[CAM-B3LYP] Pb3 Se3 Sn1 Te1 in Amm2, (001)-plane biaxial strain: -3%, cell clamped out of plane (remark: doubtful: the run may have ended in a false, metastable or unconverged electronic or spin state): calculated energy gap = 0.97 eV
[LDA] Sn2Pt2S6TeSe in P1 (remark: doubtful: it includes the strain energy of another functional's geometry): E_f = -0.56 eV per atom
[PBEsol] Li4NiN2 in Immm (remark: not the ground state): aggregate shear-wave velocity VS = 3.469 km s⁻¹, ΘD (elastic) = 501.2 K
[LDA] Mo1 Re1 S4 in Pmmn: calculated energy gap = 0.00 eV
[vdW-DF-cx] silver tetracyanoborate in P-43m: volume = 18.9 Å³ per atom
[PET-OMat-S (machine-learned potential)] Mo1 N6 Ti1 Zr4 in Amm2 (remark: without LO-TO splitting): top zone-centre optical mode = 652 1/cm
[PBEsol] Mo3 Ni2 W3 in P4mm, strained +3% in shear between [001] and [110]: mean density of states in a window of roughly ±0.2 eV centred on EF = 0.809 states/eV per atom, elastic strain energy = 6.200 meV/atom, tangential stress = 4.625 GPa
[SOGGA11] Co3 Pt2 in P-3m1, +1.5% (0001) biaxial strain: volume = 13.5 Å³ per atom
[r²SCAN-L] Ga4 S1 Se5 in C2/m: calculated energy gap = 0.00 eV
[PBEsol] Ag1 Ni1 Si1 Sr1 in R3m: volume = 20.2 Å³ per atom
[PBEsol] Sr3MoO6 in P21/c, +1% biaxial strain in the (100) plane: electron effective mass m* = 0.96 mₑ
[LAK] Nb1 O5 V1 in Cc, uniaxially strained by +1% along [010]: calculated energy gap = 2.47 eV
[PBEsol] Al1 O6 Sb1 Zn2 in R3 (remark: without LO-TO splitting): top zone-centre optical mode = 715 1/cm
[r2SCAN] Au8Zn2Ga in C2/m: volume = 17.0 Å³ per atom
[r2SCAN] In4Al2N3As3 in P3m1: volume = 19.7 Å³ per atom
[MACE-MPA-0 (machine-learned potential)] alpha-CV2, at 5 GPa: volume = 10.7 Å³ per atom [expt.: CV2 (Pbcn) at ambient pressure: volume = 10.99 Å³/atom (diffraction)]
[AM05] Co3 Cu1 Ta1 V1 in R3m: mean density of states in a window of roughly ±0.2 eV centred on EF = 1.262 states/eV per atom
[HSE06] Ca1 Ge1 Te2 in Fd-3m: volume = 29.8 Å³ per atom
[PBEsol] As2 Mg1 O6 in P-31m: G_Hill = 82.96 GPa, E_Hill = 208.7 GPa, elastic stiffness coefficient c11 = 354.7 GPa, elastic stiffness coefficient c12 = 137.5 GPa, elastic stiffness coefficient c13 = 56.14 GPa
[r2SCAN] Y2FeAl4Ge2 in I4/mmm: mean density of states in a window of roughly ±0.2 eV centred on EF = 0.396 states/eV per atom
[PET-OMat-S (machine-learned potential)] Mg7 P3 in P63mc: G_Hill = 14.36 GPa, E_Hill = 39.13 GPa, elastic stiffness coefficient c11 = 64.05 GPa, elastic stiffness coefficient c12 = 37.52 GPa, elastic stiffness coefficient c13 = 41.34 GPa, elastic stiffness coefficient c33 = 56.95 GPa
[r2SCAN] MgZn3Se4 in P-4m2: directional harmonic mean hole mass ⟨1/mh*⟩⁻¹ = 0.355 mₑ, G_Hill = 26.04 GPa, E_Hill = 68.40 GPa, elastic stiffness coefficient c11 = 104.4 GPa, elastic stiffness coefficient c12 = 28.23 GPa
[HISS] As1 Cl1 Sr2 in R-3m: calculated minimum vertical band gap = 2.298 eV, directional harmonic mean hole mass ⟨1/mh*⟩⁻¹ = 0.700 mₑ, G_Hill = 18.30 GPa, E_Hill = 45.73 GPa, elastic stiffness coefficient c11 = 65.96 GPa, elastic stiffness coefficient c12 = 20.64 GPa
[HSE06+D3(BJ)] S5 Te1 Zr3 in P3m1 (remark: doubtful: it includes the strain energy of another functional's geometry): E_f = -1.69 eV per atom
[vdW-DF2] Ca1 F5 Ti1 in C2/c: magnetic moment per atom = 0.14 μB/atom
[PBEsol] Ag2 Ge1 S3 in Cc, -1.5% (001) biaxial strain: calculated minimum vertical band gap = 0.272 eV [expt.: unstrained Ag2 Ge1 S3 (Cmc21): smallest direct gap = 2.13 eV (powder, UV-vis diffuse reflectance)]
[SevenNet-l3i5 (machine-learned potential)] Cr1 Mn1 Ta2 in Fm-3m: G_Hill = 30.83 GPa, E_Hill = 88.94 GPa, elastic stiffness coefficient c11 = 327.3 GPa, elastic stiffness coefficient c12 = 224.3 GPa, elastic stiffness coefficient c44 = 21.56 GPa, VRH Poisson's ratio = 0.443
[r2SCAN] Au1 Sc1 Sn5 in P4/mmm (remark: doubtful): mean density of states in a window of roughly ±0.2 eV centred on EF = 0.478 states/eV per atom
[rMS-RPBEl] Al1 F6 In1 Pb1 in P312 (remark: doubtful: it relaxed to a cell whose proportions differ from the given one's by over 8%): volume = 19.9 Å³ per atom
[r²SCAN+D3(BJ)] zirconium triselenide in Cmcm, -2% (010) biaxial strain: maximum first-shell bond length around zirconium = 2.836 angstrom, strain along the (010) plane normal = 0.944 %
[LDA] HgGaAlSe3Te in P1: calculated energy gap = 1.02 eV
[PET-OMat-S+D3(BJ) (machine-learned potential)] 1T-Gd2CCl2 in P-3m1: volume = 22.0 Å³ per atom [expt.: volume = 23.20 Å³/atom (diffraction)]